First-principles data

crystal	symmetry	case	method	result	observed
NaSiBO4	I-4	-	GGA-PBE	cell volume per atom 11.1 Å^3/atom	NaSiBO4 (P63): volume = 10.25 Å³/atom (diffraction)
LiO$_{2}$V	Cm	no spin	r²SCAN+rVV10	calculated VBM–CBM gap 1.07 eV	-
B$_{6}$ErV$_{2}$	P6/mmm	-	GGA-PBE	formation energy -0.72 eV/atom	-
Li$_{2}$O$_{6}$SiTe	P$\bar{3}$1c	-	r²SCAN+rVV10	cell volume per atom 10.1 Å^3/atom	-
Ca$_{2}$Mn$_{4}$Si$_{4}$Th	I4mm	-	r²SCAN	ρ 5.07 g/cm^3; decomposition energy ΔE$_{d}$ (compound minus competing phases) 79 meV/atom; cohesion energy 4.29 eV/atom; Fermi-level density of states 0.40 per eV per atom	-
F$_{10}$Fe$_{3}$	P$\bar{1}$	-	GGA-PBE	formation energy -2.08 eV/atom	-
Fe$_{2}$O$_{5}$Tl	P$\bar{1}$	element: Fe	r²SCAN, contact part	Fermi contact hyperfine field at Fe 29.3 T	-
FeGe3O7(OH)	Pm	-	r²SCAN	maximum on-site magnetic moment 3.81 μB; magnetisation μ$_{0M}$ 0.00 T; E(lowest non-FM order) − E(FM) -54 meV per magnetic atom	-
BrINi	I4/m	-	r²SCAN+rVV10	maximum on-site magnetic moment 1.44 μB; magnetisation μ$_{0M}$ 0.00 T; E(lowest non-FM order) − E(FM) -55.9 meV per magnetic atom	-
Lu$_{2}$O$_{4}$Pb	Pnma	-	r²SCAN	calculated VBM–CBM gap 3.03 eV	-
CaRhY	Pnma	-	r²SCAN	total magnetic moment per atom 0.00 μ_B/atom	-
CeMgPN	R-3m	-	HSE	calculated VBM–CBM gap 1.75 eV	-
AgMnO$_{6}$Te	C2	-	GGA-PBE	formation energy -0.97 eV/atom	-
ordered K$_{0.4}$Na$_{0.6}$CdOF	P4mm	-	r²SCAN	ion-clamped dielectric constant (r²SCAN) 3.52	-
G-phase Co$_{16}$Ge$_{7}$Nb$_{6}$	-	-	r²SCAN	maximum on-site magnetic moment 1.38 μB; magnetisation μ$_{0M}$ 0.00 T; magnitude of the spin polarization at the Fermi level 0.0 %; E(lowest non-FM order) − E(FM) -39 meV per magnetic atom	-
BO$_{6}$PSi	P1	-	GGA-PBE	cell volume per atom 11.0 Å^3/atom	-
Fe$_{4}$O$_{11}$Sr$_{4}$	Pmmm	-	r²SCAN	formation energy -2.32 eV/atom	-
B$_{50}$Na$_{2}$O$_{18}$Si$_{5}$	P1	-	r²SCAN+rVV10	decomposition energy ΔE$_{d}$ (compound minus competing phases) 42 meV/atom; cohesion energy 6.40 eV/atom	-
CsPbI3	Fddd	-	r²SCAN+rVV10	cell volume per atom 50.4 Å^3/atom	CsPbI3 (Pnma): volume = 44.39 Å³/atom (293 K, diffraction)
CoFeHO$_{6}$Te	Pc	-	r²SCAN+U	calculated direct gap E$_{g}$^dir 2.11 eV	-
FeMgMo$_{2}$O$_{8}$	P2	-	r²SCAN+U	E(lowest non-FM order) − E(FM) -3 meV per magnetic atom	-
As$_{2}$Cd$_{2}$F$_{13}$Rb$_{3}$	C2/m	-	r²SCAN	ρ 4.32 g/cm^3; decomposition energy ΔE$_{d}$ (compound minus competing phases) 24 meV/atom; cohesion energy 3.65 eV/atom	-
FeMnO$_{5}$V	C2/c	-	r²SCAN+U	maximum on-site magnetic moment 4.15 μB; magnetisation μ$_{0M}$ 0.00 T; E(lowest non-FM order) − E(FM) -103 meV per magnetic atom	-
BiCl$_{3}$	Cmc2$_{1}$	-	HSE	calculated VBM–CBM gap 3.90 eV	-